Crystal; Space group; Case; Functional; Remark; Result; observed
ordered Sn0.25Si0.75; R3m; neutral antisite Sn on the Si sublattice (next to 3 Si and 1 Sn), 28-atom cell, Si-rich; rSCAN; doubtful: it includes the strain energy of another functional's geometry; E_form -0.8 eV; -
NbRu2Ti; P4/mmm; -; WC; -; average DOS within approximately ±0.4 eV of the Fermi level 0.826 states/eV per atom; -
IrRu; C2/m; -; PET-OMAD-S (machine-learned potential); -; average volume per atom 14 Å3/atom; -
Cd2IP3; C2/c; -; DFT-PBE; -; calculated E_gap 1.1 eV; band gap 1.74 eV (powder)
GaRhTh; P31m; neutral antisite Th on the Rh sublattice (next to 3 Ga and 6 Th), 27-atom cell; DFT-PBEsol; -; average DOS within approximately ±0.4 eV of the Fermi level 0.683 states/eV per atom; -
ordered Ga0.5In0.5N; P3m1; Zn at the In position, 1 in 9; AM05; doubtful: it includes the strain energy of another functional's geometry; energy of substitution 0.9 eV; -
CdPbTe2; R-3m; -; AM05; -; average DOS within approximately ±0.2 eV of the Fermi level 0.120 states/eV per atom; -
Ge2SbScTe5; P3m1; neutral Sc vacancy defect, 36-atom cell; rVV10; -; "mean outward relaxation of the nearest neighbours around the defect -0.041 angstrom; maximum atomic displacement in the host lattice 0.759 angstrom"; -
GeO8Zr3; I-42m; Ta at the Zr position (4-fold site), 1 in 6; DFT-PBEsol; -; "total spin moment ms of the cell 0.969 Bohr magnetons; maximum local spin moment 0.505 Bohr magnetons"; -
GeO6SiSn; P1; -; BLYP+D3; -; me* 0.46 m_0; -
ordered SrHf0.5Zr0.5O3; I4/m; (100) surface plane, 5.8 Å film; DFT-r2SCAN; -; IP 5.5 eV; -
orthorhombic IrSi; -; (001) surface plane, 12.6 Å film; DFT-PBE; -; work function 4.8 eV; IrSi (Pnma): work function 5.08 eV (photoemission in UHV)
HfO8Si2Sn; I-4m2; B at the Si position (site 1 of 2), 1 in 6; DFT-PBE; doubtful: it includes the strain energy of another functional's geometry; energy of substitution 3.7 eV; -
ordered Hg0.5Zn0.5Se0.5Te0.5; R3m; (11-20) surface plane, 8.6 Å film; DFT-PBEsol; -; IP 5.3 eV; -
PtTe2; -; P at the Te position in a sheet, 4.17% P; DFT-PBE; -; IP 4.6 eV; -
ordered Mg0.25Zn0.75O; Pm; N at the O position (site 4 of 8), 12.5% N; DFT-PBE; -; "a-axis lattice constant 5.701 angstrom; b lattice parameter 3.251 angstrom; unit cell dimension c 10.62 angstrom; mean dopant–neighbour distance over the 4 closest atoms 1.981 angstrom; atomic volume change ΔΩ/Ω0 -0.301 %"; -
AlN3Y2; R3; -; DFT-PBEsol; -; "calculated largest energy gap near the Fermi level 2.462 eV; calculated energy gap between occupied and unoccupied states 2.462 eV"; -
Al2NbRu4Ti; R-3m; Zn at the Al position, 1 in 8; DFT-r2SCAN; -; energy of substitution 1.9 eV; -
BNiSi2Ti5; Amm2; -; DFT-PBEsol; -; average volume per atom 13 Å3/atom; -
BiS3Sb3Te3; -; 2D form; LAK; doubtful; electron affinity χ 4.4 eV; -
CuFe; R-3m; -; CHGNet 0.3.0 (machine-learned potential); -; average volume per atom 12 Å3/atom; -
Bi2TeI; R-3m; Br substituting for Te, 12.5% Br; PBE+D3(BJ); -; "a-axis lattice constant 4.415 angstrom; unit cell dimension c 51.91 angstrom; mean dopant–neighbour distance over the 3 closest atoms 3.029 angstrom; atomic volume change ΔΩ/Ω0 0.332 %"; -
Ag2CoSn; P4/nmm; -; DFT-PBE; -; calculated E_gap 0.0 eV; -
tetragonal zircon BiVO4; I41/amd; -; B3LYP; -; calculated E_gap 4.0 eV; -
S3SiZn; Cc; (010) surface plane, 16.7 Å film; DFT-PBEsol; -; electron affinity χ 4.3 eV; -
ordered W0.5Mo0.5O2; Cm; -; r2SCAN+D3(BJ); doubtful; me* 0.63 m_0; -
B1 MgS; -; (001) surface plane, 7.8 Å film; HSE06@PBE; -; calculated E_gap 3.9 eV; -
NbTaW3; I4mm; (110) surface plane, 9.1 Å film; MACE-MPA-0 (machine-learned potential); -; surface formation energy 2.9 J m-2; -
ordered AlP0.6As0.4; R3m; (11-20) surface plane, 7.9 Å film; DFT-r2SCAN; -; calculated E_gap 1.6 eV; -
wurtzite CdSe; P63mc; (10-10) surface, 15.2 Å film; HSE06+D3(BJ); -; IP 6.3 eV; CdSe (P63mc): ionisation energy 6.65 eV
MoSe4Ta; P-6m2; Bi at the Se position (next to 3 Mo), 1 in 16; DFT-PBE; doubtful; average DOS within approximately ±0.4 eV of the Fermi level 0.507 states/eV per atom; -
ordered InSe0.75S0.25; P3m1; neutral In interstitial, 32-atom cell; PBE+D3; -; "calculated largest energy gap near the Fermi level 0.446 eV; calculated energy gap between occupied and unoccupied states 0.000 eV"; -